Computed values

Hf1 Mg2 O4 (Fd-3m) (at 16 GPa) was studied in HLE17, where its calculated energy band gap equals 6.2 eV.
Within GW (G₀W₀@r2SCAN), calcium zirconium oxide (Cmcm) is found to have a calculated energy band gap of 4.9 eV.
Within PBEsol+D3(BJ), wurtzite magnesium telluride (-1.5% biaxial strain in the (0001) plane) is found to have a calculated energy band gap of 2.5 eV. Measurements on unstrained MgTe (β, wurtzite, P63mc) find a band gap of 3.49 eV (direct).
Within GFN1-xTB (tight binding), C (Fd-3m) (-1% uniaxial strain along [110]) is found to have a calculated energy band gap of 5.8 eV. In the lab, unstrained C (diamond, Fd-3m) shows a band gap of 5.5 eV.
Within GGA-PBEsol, Si1 Ta1 (Cmcm) is found to have a calculated energy band gap of 0.0 eV.
rubidium hexafluorobromate(V) (R-3m) (+1.5% biaxial strain in the (10-10) plane) was studied in WC, where its calculated energy band gap equals 3.7 eV.
Within LC-ωPBE, Na2 Pb2 S3 (C2/m) is found to have a calculated energy band gap of 6.1 eV.
w-aluminium nitride was studied in MN12-L, where its calculated energy band gap equals 5.3 eV. Experiment gives it a band gap of 6.3 eV (2H wurtzite, direct).